{"formula": "Cu3CdS4", "sg": "P3m1", "xc": "LAK", "remark": "doubtful: it includes the strain energy of another functional's geometry", "E_f [eV per atom]": -0.4}
{"formula": "AlIn2P3", "sg": "I-4m2", "xc": "LDA", "remark": "doubtful: it includes the strain energy of another functional's geometry", "E_f [eV per atom]": -0.3}
{"formula": "GaSc2N3", "sg": "C2/m", "xc": "LDA", "remark": "doubtful: it includes the strain energy of another functional's geometry", "E_f [eV per atom]": -1.7}
{"formula": "murdochite-type MnNi6O8", "xc": "PBE", "remark": "not the ground state", "E_f [eV per atom]": -0.8}
{"formula": "AgLi3", "sg": "Fm-3m", "xc": "PBEsol", "E_f [eV per atom]": -0.1}
{"formula": "Cd3Cu3P4", "sg": "P-43m", "xc": "PET-OMAD-S (machine-learned potential)", "E_f [eV per atom]": 0.1}
{"formula": "SnCdO2", "sg": "P4mm", "xc": "LDA", "E_f [eV per atom]": -1.2}
{"formula": "Ge2Ga2Te5", "sg": "P-3m1", "xc": "LDA", "remark": "doubtful: it includes the strain energy of another functional's geometry", "E_f [eV per atom]": -0.1}
{"formula": "AlBN2", "sg": "P-6m2", "xc": "LDA", "E_f [eV per atom]": -0.6}
{"formula": "FePt3", "sg": "P4/mmm", "xc": "PBE", "E_f [eV per atom]": -0.2, "measured": "FePt3 (Pm-3m): formation enthalpy = -82.6 kJ/mol, or -0.214 eV per atom (give or take 0.024)"}
{"formula": "Li3Os4Si3", "sg": "C2/m", "xc": "revTPSS", "remark": "doubtful: it includes the strain energy of another functional's geometry", "E_f [eV per atom]": -0.1}
{"formula": "FeBiO3", "sg": "R3c", "xc": "PBEsol", "remark": "not the ground state", "E_f [eV per atom]": -1.3}
{"formula": "Sr2InTaO6", "sg": "P4/mmm", "xc": "r2SCAN", "E_f [eV per atom]": -2.9}
{"formula": "NbVTl6O8", "sg": "Amm2", "xc": "WC", "remark": "doubtful: it includes the strain energy of another functional's geometry", "E_f [eV per atom]": -1.5}
{"formula": "ordered Zr0.5Ti0.5N", "sg": "R-3m", "xc": "r2SCAN", "E_f [eV per atom]": -1.9}
{"formula": "ZnPbTe2", "sg": "P6_3mc", "xc": "r2SCAN+rVV10", "E_f [eV per atom]": -0.4}
{"formula": "Al3As2Sb", "sg": "C222_1", "xc": "PBEsol", "E_f [eV per atom]": -0.3}
{"formula": "Sn3In3Lu2", "sg": "Pmm2", "xc": "PET-OMAD-S (machine-learned potential)", "E_f [eV per atom]": -0.4}
{"formula": "WSeTe", "sg": "R3m", "xc": "r2SCAN", "remark": "doubtful: it includes the strain energy of another functional's geometry", "E_f [eV per atom]": -0.3}
{"formula": "C15 HfW2", "sg": "Fd-3m", "xc": "r2SCAN", "E_f [eV per atom]": -0.2}
{"formula": "Al4N2AsSb", "sg": "P-42m", "xc": "rSCAN", "E_f [eV per atom]": -0.6}
{"formula": "Al4Cu2Ni3Pt", "sg": "P3m1", "xc": "PW91", "remark": "doubtful: it includes the strain energy of another functional's geometry", "E_f [eV per atom]": -0.4}
{"formula": "Tl2Ru", "sg": "I4_1/amd", "xc": "r2SCAN+D3(BJ)-ATM+SOC", "remark": "doubtful: it includes the strain energy of another functional's geometry", "E_f [eV per atom]": 0.5}
{"formula": "TaCdO3", "sg": "Pm-3m", "xc": "PBE", "E_f [eV per atom]": -2.0}